First-principles data

GeSc2S2Te2 (space group Pmm2), P = 0.5 GPa by PET-OMAD-S (machine-learned potential) => volume 24 Å³ per atom
LuNi6Se8 (space group Fm-3m) by PET-OMat-S (machine-learned potential) => volume 24 Å³ per atom
C4H6O2Te2 (space group P-1) by r2SCAN+rVV10 => volume 13 Å³ per atom
barium dioxide (space group I41/amd) by PET-OMat-S (machine-learned potential) (remark: doubtful: it relaxed to a cell whose proportions differ from the given one's by over 8%) => volume 27 Å³ per atom; vs observed: BaO2 (I4/mmm): volume = 16.52 Å³/atom (diffraction)
GaAlPAs (space group Pmm2), P = 6 GPa by DFT-LDA => volume 20 Å³ per atom
MgPdGa (space group P21/c) by HISS => volume 17 Å³ per atom
V4Pd4AgAu3 (space group C2) by GGA-PBEsol (remark: doubtful) => volume 15 Å³ per atom
FeCu3C6N6 (space group P-31m) by GGA-PBEsol (remark: doubtful) => volume 16 Å³ per atom
NbRuCoPt (space group Pmmm), +3% biaxial strain in the (001) plane by BEEF-vdW => volume 15 Å³ per atom
FePt2Ni (space group P4/mmm) by rMS-RPBEl => volume 13 Å³ per atom
LaInOSe2 (space group Aem2) by PBEsol+D3(BJ) => volume 22 Å³ per atom
MoCu2B4 (space group Immm) by GGA-PBEsol => volume 9 Å³ per atom
Cs3SbBr6 (space group Fm-3m) by MACE-MPA-0+D3(BJ) (machine-learned potential) => volume 46 Å³ per atom
ZnAl4As4S (space group R3m), biaxial ε∥ = -1.2%, (0001) plane by r²SCAN => volume 22 Å³ per atom
C10H6Se2 (space group P-1), P = 0.5 GPa by r2SCAN+rVV10 => volume 11 Å³ per atom; vs observed: C10H6Se2 (P-1) at ambient pressure: volume = 12.25 Å³/atom (298 K, diffraction)
ScIn2Ga2N5 (space group R3m) by HSE => volume 14 Å³ per atom